We ran DFT (PBEsol) on Ce3ZrO8 (C2/m) (remark: without LO-TO splitting) and found that its top zone-centre optical mode is 576 cm⁻¹. We ran LAK on Ti2Hf2VN5 (I4mm) and found that its net spin moment is 0.18 μB/atom. We ran DFT (PBE) on PbGe9 (Imm2) (ε_[100] = -1.5%, uniaxial) and found that its density of states N(E) averaged over approximately EF ± 0.2 eV is 0.077 states/eV per atom, its strain energy is 1.588 meV/atom and its uniaxial stress (tension positive) is -1.300 GPa. When SnGeO2S2 (Cmmm) (at 12 GPa) is calculated with revPBE+D3(BJ), the computed bandgap energy is 0.00 eV. We ran vdW-DF-cx on yttrium orthoaluminate (R-3) (+1.5% (0001) biaxial strain) (remark: doubtful: it includes the strain energy of another functional's geometry) and found that its strain energy is 0.433 meV/atom. We ran TPSS on a nanosheet of WMo2S6 and found that its E_vac − E_CBM is 4.30 eV. We ran Stillinger-Weber (force field) on Zn8S7Se (Pm) (+3% uniaxial strain along [010]) and found that its strain energy is 4.149 meV/atom and its uniaxial stress (tension positive) is 2.382 GPa. When WMoS4 (Pm) (+2.25% biaxial strain in the (001) plane, other dimensions held) is calculated with rev-vdW-DF2, the hole eff. mass (directional harmonic avg.) is 0.669 mₑ, the strain energy is 15.93 meV/atom and the mean in-plane stress (negative in compression) is 6.011 GPa. We ran DFT (PBEsol) on orthorhombic platinum monogermanide (ε_[010] = +1%, uniaxial) and found that its computed bandgap energy is 0.00 eV. In the lab, unstrained PtGe (B31, Pnma) shows a band gap of 0 eV (a metal, no gap). We ran DFT (PBEsol) on Hf2SiNb2N5 (Immm) and found that its density of states N(E) averaged over approximately EF ± 0.2 eV is 0.360 states/eV per atom. When SrAl2PbO6 (P4/mmm) is calculated with SevenNet-l3i5 (machine-learned potential), the lowest zone-center optical phonon frequency (negative if imaginary) is -87.38 cm⁻¹. We ran DFT-LDA on L12 MgAg3 (Pm-3m) and found that its lowest zone-center optical phonon frequency (negative if imaginary) is 111.3 cm⁻¹. When CuFe7C2 (P4/mmm) is calculated with PET-OMat-S (machine-learned potential) (remark: without LO-TO splitting), the top zone-centre optical mode is 694 cm⁻¹. We ran PBEsol+D3 on Al2SiO5 (Cmcm) and found that its computed bandgap energy is 5.72 eV. As measured, Al2SiO5 (Pnma) has a band gap of 9.1 eV (single crystal, XPS valence edge plus core-level electron energy loss onset). When AlAsS2Se2 (P-4) (-2% uniaxial strain along [110]) is calculated with PBE+D3(BJ), the volume per atom is 26.0 Å^3/atom. We ran PBE+D3(BJ) on 1T-TiSe2 (P-3m1) and found that its mass per unit volume is 5.548 g/cm3, its average nearest-neighbor distance ⟨dNN⟩ is 2.541 Å, its cell length a is 3.482 Å, its unit-cell edge length c is 5.867 Å and its average nearest-neighbor distance at the 6-coordinate Ti site is 2.541 Å. Experiment gives it a density of 5.26 g/cm³ (hexagonal) and a = 3.548, c = 5.998 Å (CdI2 type).